First-principles data

At the DFT (PBE) level, BaLa<sub>3</sub>SnSb (P4/nmm, #129) shows a net spin moment of 0.00 μ_B/atom.
According to our DFT code (PBEsol), Al2O3: α-Al2O3 with 1 C and 1 N added, and 1 Al and 2 O removed, structure 7f5f28 has an energy referenced to the starting point of -1.14 eV.
According to our DFT code (LDA), La on ZnSe-capped GaAs(110) (cap thickness: 3 atomic layers) has an electron barrier height of 0.732 eV and a work of separation of 1.18 J m-2.
At the DFT (r2SCAN) level, Br|Ge4Si2|Br at −3% strain with 12×10¹² electrons per cm² shows a band gap change due to the Stark effect of 193 meV and a capacitive effective thickness of 1.66 nm.
According to PET-MAD, by classical dynamics, Na<sub>4</sub>WO<sub>5</sub> (P-1, #2) (element: Na, temperature: 600, vacancies: 2) (remark: an upper limit) has a base-10 logarithm of the sodium tracer diffusivity D* (or its upper bound) at 600 K and 2% vacancies on the Na sublattice, by MD using a universal MLIP of -7.99 cm²/s and a log₁₀ σ_Na (ionic, 600 K, 2% of Na sites vacant, universal-potential MD, value or upper limit) of -3.00 S/cm.
According to hybrid DFT (HSE06), NaLiS (P4/nmm, #129) has a calculated bandgap energy of 4.20 eV.
At the HSE (33% exact exchange) defect energies with mass action level, CuGaSe<sub>2</sub> doped to 10^15 cm⁻³ with zinc and prepared at a growth temperature of 950 °C, a copper share of 1 and an anion share of 1 shows a log₁₀ of the concentration of compensating charges in cm⁻³ of 17.78 and a thermodynamic supersaturation of -1.46 eV.
At the r²SCAN+rVV10 level, ZnHfF<sub>6</sub> (R-3, #148) shows a V/N of 13.3 Å^3/atom.
According to hybrid DFT (HSE06), LuCuS<sub>2</sub> (P3m1, #156) has a calculated bandgap energy of 2.41 eV.
At the VASP (PBEsol with hybrid band edges) level, SnS, doped with 10^18.8 cm⁻³ Na, grown at 700 °C with anion share 0.7 shows a log₁₀(p/cm⁻³) of 19.58, a log₁₀ of the concentration of compensating charges in cm⁻³ of 15.15, a log₁₀ of the solubility C<sub>sol</sub> in cm⁻³ of 20.48 and a thermodynamic supersaturation of -0.560 eV.
At the r²SCAN+U level, BaMn<sub>2</sub>O<sub>3</sub> (Immm, #71) shows a V/N of 14.2 Å^3/atom. As measured, it has a volume of 14.23 Å³/atom (diffraction).
According to HSE06 defect energies in mass action, Al-doped 4H-SiC (10^18.9 cm⁻³) grown at 1525 °C with an anion share of 1 has a log₁₀(p/cm⁻³) of 17.74, a log₁₀ of the concentration of compensating charges in cm⁻³ of 14.19 and a thermodynamic supersaturation of -0.284 eV.
At the DFT (r2SCAN) level, CN|Ge1Si1Ge4|CN at +2% strain with 20×10¹² electrons per cm² shows a band gap change due to the Stark effect of -161 meV.
According to DFT (r2SCAN), SmPtSi3 (I4mm) has an enthalpy of formation of -0.81 eV/atom.
At the hybrid DFT (HSE06) level, InTiSeBr5 (P2) shows a calculated min. direct gap of 1.72 eV.
At the DFT (r2SCAN) level, Cs<sub>5</sub>GdO<sub>4</sub> (P2<sub>1</sub>/m, #11) (remark: the magnetic order is undecided) shows a largest atomic magnetic moment of 6.80 μB, a μ_0M_s of 0.30 T and a ferromagnetic stabilization energy relative to the lowest competing magnetic order of 0.0 meV per magnetic atom.
According to DFT (PBE), the HS–Si(O)–O–Si(O)–CN surface dimer at +0.5% strain has an E<sub>strain</sub> + E<sub>steric</sub> of 1.61 eV per dimer.
According to DFT (PBE), the (110) face of ThBi<sub>2</sub> (P4/nmm, #129) has an E<sub>surf</sub> of 0.66 J m-2.
At the r²SCAN+rVV10 level, CaThIr (P2<sub>1</sub>/m, #11) shows a V/N of 29.4 Å^3/atom.
At the DFT (r2SCAN) level, the (11-20) face of HfTi<sub>2</sub> (P6/mmm, #191) shows a vacuum work function of 4.21 eV.
At the DFT (r2SCAN) level, CaSnO3 (Pnma) shows a net spin moment of 0.00 μ_B/atom.
At the DFT (r2SCAN) level, TiTa<sub>3</sub>B<sub>4</sub> (Amm2, #38) shows a mass per unit volume of 11.92 g/cm^3, a decomposition energy ΔE<sub>d</sub> (compound minus competing phases) of -14 meV atom⁻¹, an atomisation energy per atom of 7.58 eV/atom and a total density of states (TDOS) at E<sub>F</sub> of 0.23 per eV per atom.
At the VASP (PBEsol, Makov-Payne) level, the C dopant in Al<sub>26</sub>Ga<sub>18</sub>B<sub>4</sub>N<sub>48</sub> shows an energy depth of the (+/−) defect level of 0.420 eV and an effective correlation energy U_eff of 0.256 eV.
At the DFT (r2SCAN) level, K<sub>2</sub>Zn(SO<sub>3</sub>)<sub>2</sub> (R-3m, #166) shows a V/N of 13.6 Å^3/atom.
According to DFT (r2SCAN), LaTeF (P-6m2, #187) has a V/N of 24.4 Å^3/atom.
According to r²SCAN+rVV10, the (100) face of scandium oxyiodide (C2/m, #12) has an E<sub>vac</sub> − E<sub>CBM</sub> (semilocal DFT) of 3.64 eV and a semilocal IP of 5.94 eV.
According to r²SCAN+rVV10, the (001) face of BaLaRh<sub>2</sub>Si<sub>2</sub> (P4mm, #99) has an E<sub>surf</sub> of 0.41 J m-2.
According to our DFT code (PBE-D4), Zr in siliceous CHA zeolite containing 1 Ge has an E<sub>b</sub>(H<sub>2</sub>O) of 81.8 kJ mol⁻¹, an E<sub>b</sub>(CH<sub>3</sub>CN) of 107 kJ mol⁻¹, a volumetric mass density of 1.71 g/cm^3 and a pore limiting diameter of 3.6 Å.
According to hybrid DFT (HSE06), TlCa<sub>2</sub>BiO<sub>6</sub> (R3, #146) has a calculated min. direct gap of 2.84 eV.
At the r²SCAN+rVV10 level, the (112) face of Th<sub>2</sub>AuSi<sub>3</sub> (Imm2, #44) shows an E<sub>surf</sub> of 1.41 J m-2.
At the r²SCAN-D4 geometry with van der Waals radii level, the ZrF<sub>6</sub>-pillared Ni(pyrazine)2 framework at a strain of +2% shows a largest free sphere diameter D<sub>f</sub> of 3.16 Å.
According to DFT (PBEsol), the TiC electrode on a bilayer dielectric of 1.8-nm-thick HfO<sub>2</sub> and 0.7-nm-thick SiO<sub>2</sub> with 3 carbon atom(s) in the oxygen plane and 4 hafnium atom(s) in the contact plane has a work of separation of 9.04 J m-2.